{"compound": "FeCu4Al5(010) surface", "space_group": "C2/m, #12", "system": "8.0 Å thin film", "method": "PBEsol", "net magnetic moment μ [μ_B/atom]": 0.15}
{"compound": "B20 cobalt monogermanide", "space_group": "P2_13, #198", "system": "neutral vacant Co site, 32-site supercell", "method": "PBE", "mean outward relaxation of the nearest neighbours around the defect [Å]": -0.038, "max. displacement of host atoms [Å]": 0.099}
{"compound": "SnGe2SeTe2(11-20) surface", "space_group": "P3m1, #156", "system": "4.2 Å thin film", "method": "PBE", "computed bandgap [eV]": 0.77}
{"compound": "NbMoCr2N2", "space_group": "P4mm, #99", "method": "PET-OMat-S (machine-learned potential)", "atomic volume [Å³ per atom]": 11.0}
{"compound": "GeSi2C3", "space_group": "P3m1", "system": "neutral Ge vacancy, 24-atom cell, from the pure elements", "method": "r2SCAN+D3(BJ)", "remark": "doubtful: it includes the strain energy of another functional's geometry", "ΔE_f [eV]": 6.34}
{"compound": "Hf2SnS6", "space_group": "C2/m, #12", "method": "r2SCAN", "orientationally averaged effective hole mass (harmonic average) [m₀]": 0.930}
{"compound": "Sn3Ge5", "space_group": "P-43m, #215", "method": "PBE", "density of states N(E) averaged over approximately E_F ± 0.4 eV [states/eV per atom]": 0.088, "Voigt–Reuss–Hill shear modulus [GPa]": 30.61, "Hill Young's modulus E_H [GPa]": 75.70, "mixing enthalpy (reference states: Sn and Ge, both in space group Fd-3m) [meV/atom]": 40.16, "ν_H": 0.236, "Vickers hardness (empirical model) [GPa]": 4.623}
{"compound": "MgHg2S2Se(11-20) surface", "space_group": "P3m1, #156", "system": "8.4 Å thin film", "method": "PBE+D3(BJ)", "computed minimum direct band gap [eV]": 1.310}
{"compound": "VSSe", "space_group": "P6_3mc, #186", "system": "S-site As, 1/8 substitution", "method": "PBE+D3(BJ)", "lattice parameter a [Å]": 3.212, "c lattice constant [Å]": 11.79, "⟨d_NN⟩ (dopant site, 3-fold coordination) [Å]": 2.488, "atomic volume change ΔΩ/Ω_0 [%]": -0.055}
{"compound": "CaB6", "space_group": "Pm-3m", "system": "C substituting for B, 2.08% C", "method": "PBEsol", "computed electronic gap between occupied and empty levels [eV]": 0.000}
{"compound": "Hg2ZnTe3(010) surface", "space_group": "Imm2, #44", "system": "20.0 Å thin film", "method": "r2SCAN", "IP [eV]": 5.15}
{"compound": "Ta2O5 (tantalum pentoxide)", "space_group": "Cmmm, #65", "system": "(110)-oriented surface, 7.3 Å thin film", "method": "PBEsol", "γ_surf [J/m²]": 0.66}
{"compound": "LiAg3Pd2H4", "space_group": "Amm2", "method": "PBE", "remark": "doubtful: it relaxed to a cell whose proportions differ from the given one's by over 8%", "density of states N(E) averaged over approximately E_F ± 0.4 eV [states/eV per atom]": 0.141, "highest Γ-point phonon frequency of the simulation cell [cm-1]": 1592, "excess enthalpy over a mechanical mixture of I4/mmm Li2PdH2 and I4/mmm Ag2PdH2 [meV/atom]": -7.402}
{"compound": "Mg3WO6", "space_group": "P2_1/c, #14", "method": "SCAN", "remark": "doubtful: it includes the strain energy of another functional's geometry", "E_form [eV per atom]": -2.77}
{"compound": "BaZrAl4Ge4", "space_group": "P2/m, #10", "system": "Ge-site In (4-fold site), 12.5% In doping", "method": "PBE", "lattice parameter a [Å]": 7.049, "lattice constant b [Å]": 4.359, "c lattice constant [Å]": 7.380, "⟨d_NN⟩ (dopant site, 4-fold coordination) [Å]": 2.708, "atomic volume change ΔΩ/Ω_0 [%]": 2.346}
{"compound": "MnSiO4", "space_group": "Cmmm, #65", "system": "neutral vacant Si site, 36-site supercell", "method": "LDA", "total spin magnetic moment of the cell [Bohr magnetons]": 0.000, "largest atomic spin magnetic moment [Bohr magnetons]": 2.255}
{"compound": "TiPBr", "space_group": "P3m1, #156", "method": "HSE06", "computed minimum direct band gap [eV]": 2.077}
{"compound": "CoNbO4", "space_group": "C2/m, #12", "method": "PBEsol", "atomic volume [Å³ per atom]": 11.6, "measured": "volume = 11.76 Å³/atom (diffraction)"}
{"compound": "HfSiO4 (hafnium silicate)", "space_group": "Cmmm, #65", "system": "neutral vacant Si site, 24 atoms per supercell, pure elements as reference", "method": "PBEsol", "ΔE_f [eV]": 12.56}
{"compound": "Ga2Al2GeO8", "space_group": "C2/m, #12", "method": "MACE-MPA-0+D3(BJ) (machine-learned potential)", "compression modulus [GPa]": 154}
{"compound": "MgCdZn4O6", "space_group": "P3m1, #156", "method": "SevenNet-l3i5 (machine-learned potential)", "compression modulus [GPa]": 120}
{"compound": "open-framework silicon (Si24)", "system": "C substitutional (site 3 of 3), 1/36 substitution", "method": "HSE06@PBE", "computed electronic gap between occupied and empty levels [eV]": 0.699}
{"compound": "PtPdGe2", "space_group": "P2_1, #4", "system": "neutral Pt on the Ge site (7-fold site), 32-site supercell", "method": "PBEsol", "mean outward relaxation of the nearest neighbours around the defect [Å]": 0.131, "max. displacement of host atoms [Å]": 0.569}
{"compound": "MoSSe", "space_group": "C2/m, #12", "system": "2D sheet, 2-layer-thick film", "method": "HSE06@PBE", "E_vac − E_CBM [eV]": 3.71}